DFT results

Si2H2Cl4 in P2_1/c | HSE06+D3 | electron effective mass 1.55 m_e
Pb3ZnSe2Te2 in R-3m | GFN1-xTB (tight binding) | G_Hill 13.85 GPa | VRH-averaged elastic modulus E 39.08 GPa | C11 84.74 GPa | C12 64.49 GPa | C13 64.49 GPa | C33 108.3 GPa
NiBa2F6 in P-3m1 | HSE06 | electron effective mass 4.03 m_e
Ge2Bi2S2Te3 in R3m, -0.8% equibiaxial strain in (0001) | r²SCAN+rVV10 | hole conductivity effective mass (directional harmonic mean) 0.421 m_e | strain energy per atom 1.022 meV/atom | mean in-plane stress (negative in compression) -0.690 GPa
Pd3Co in Pmmn, lattice fixed to that of CoNi3 | r²SCAN | magnetization M 0.8 μB/atom; vs experiment: unstrained Pd3Co (phase not stated): saturation moment per atom = 0.84 μB
InLi2Gd2 in P4/mbm | MACE-MPA-0 (machine-learned potential) | G_Hill 15.10 GPa | VRH-averaged elastic modulus E 39.67 GPa | C11 49.18 GPa | C12 35.50 GPa | C13 23.66 GPa | C33 55.48 GPa
C4H12CdI2N4O4 in Fdd2 | MACE-MPA-0+D3(BJ) (machine-learned potential) | E_f -0.7 eV atom⁻¹
Au2CaGeS2Se2 in C2 | r²SCAN+D3(BJ) | hole conductivity effective mass (directional harmonic mean) 0.596 m_e
Hf3ZrSe3Te5 in P3m1, at 1 GPa | r²SCAN+D3(BJ) | V/N 28 Å³ per atom
ordered Ti0.75Zr0.25C in Cmmm | r²SCAN | DOS near E_F (about ±0.2 eV) 0.132 states/eV per atom
MgPbS2 in P3m1, under 2 GPa pressure | r²SCAN | electron effective mass 0.52 m_e
ordered Ga0.875Al0.125Te0.125Se0.875 in P3m1, under 2 GPa pressure | PET-OMAD-S+D3(BJ) (machine-learned potential) | V/N 23 Å³ per atom
PbSi6CGe6 in Cm, +1% equibiaxial strain in (001) | GGA-PBEsol | V/N 21 Å³ per atom
HfZr5S6 in P-62m | SevenNet-0 (machine-learned potential) (remark: without LO-TO splitting) | maximum zone-center phonon frequency (no LO-TO splitting) 341 cm-1
RhY4Te3 in Cmmm | r²SCAN | E_f -1.4 eV atom⁻¹
NiCo3Ir in Imm2 | HLE17 | magnetization M 0.0 μB/atom
tetrataenite (NiFe) | GGA-PBEsol | V/N 11 Å³ per atom; vs experiment: volume = 11.49 Å³/atom (diffraction)
RuHfGe in Pnma, +1% equibiaxial strain in (100) | r²SCAN | DOS near E_F (about ±0.4 eV) 0.334 states/eV per atom | strain energy per atom 3.804 meV/atom | mean in-plane stress (negative in compression) 3.758 GPa
CrZr2HfC4 in C2/m | MACE-MPA-0 (machine-learned potential) | E_f -0.6 eV atom⁻¹
Sn3TiSe8, sheet, uniaxial strain ε_yy = +1.5%, y in-plane and ⊥ shortest lattice vector | r²SCAN | electron affinity χ 5.9 eV
InScY2N in P4/mmm | BEEF-vdW | DOS near E_F (about ±0.2 eV) 0.492 states/eV per atom | G_Hill 66.76 GPa | VRH-averaged elastic modulus E 160.8 GPa | C11 182.7 GPa | C12 33.47 GPa | C13 53.18 GPa
GaTi2N in P6_3/mmc, +1.6% [1-100] uniaxial strain | AM05 | DOS near E_F (about ±0.2 eV) 0.422 states/eV per atom
NiCuSn in Imma, at 4.5 GPa | PBEsol+DMFT | computed band gap E_g 0.0 eV
Ge7Si in P-4m2, +2% uniaxial strain along [100], other dimensions held | Tersoff (force field) (remark: without LO-TO splitting) | maximum zone-center phonon frequency (no LO-TO splitting) 423 cm-1
Ni2IrV2Si4 in P3m1, +2% [0001] uniaxial strain | LDA | DOS near E_F (about ±0.2 eV) 0.753 states/eV per atom | near-E_F spin polarization 16.85 % | largest local magnetic moment (spin contribution) 0.387 Bohr magnetons
MnNi2InN in P4/mmm | MACE-MPA-0 (machine-learned potential) (remark: without LO-TO splitting) | maximum zone-center phonon frequency (no LO-TO splitting) 523 cm-1
Sn4MgSe5 in R-3m | HSE06 | computed band gap E_g 0.0 eV
HfPbK2Se4 in P2/m | GGA-PBEsol (remark: without LO-TO splitting) | maximum zone-center phonon frequency (no LO-TO splitting) 180 cm-1
Ir2MoCd in P4/mmm | PET-MAD-S 1.6 (machine-learned potential) | G_Hill 97.24 GPa | VRH-averaged elastic modulus E 250.6 GPa | C11 318.9 GPa | C12 108.1 GPa | C13 154.9 GPa | C33 305.5 GPa
AlZnSr6 in Cmmm | SevenNet-l3i5 (machine-learned potential) | E_f -0.1 eV atom⁻¹
zinc-blende mercury selenide | MACE-MPA-0+D3(BJ) (machine-learned potential) | V/N 30 Å³ per atom; vs experiment: volume = 28.07 Å³/atom (diffraction)
Kr (krypton) in Fm-3m, under 8 GPa pressure | r²SCAN (remark: doubtful) | hole conductivity effective mass (directional harmonic mean) 0.986 m_e